As measured, SiC (P63mc) has a volume of 10.34 Å³/atom (8-layer polytype, diffraction). At the PET-OMat-S (machine-learned potential) level, 8H-SiC (initial space group P63mc, form 1) shows a volume of 10.5 A^3/atom.
According to DFT-PBEsol, trigonal Cu4In3GaO8 in #164 (-0.75% isotropic strain within the (0001) plane) has a volume of 12.9 A^3/atom.
At the MACE-MPA-0 (machine-learned potential) level, Nb2WTiO8 in Pm (-0.8% biaxial strain in the (001) plane) shows a volume of 11.9 A^3/atom.
At the PET-OMAD-S (machine-learned potential) level, orthorhombic TiWO5 in #26 shows a volume of 15.8 A^3/atom.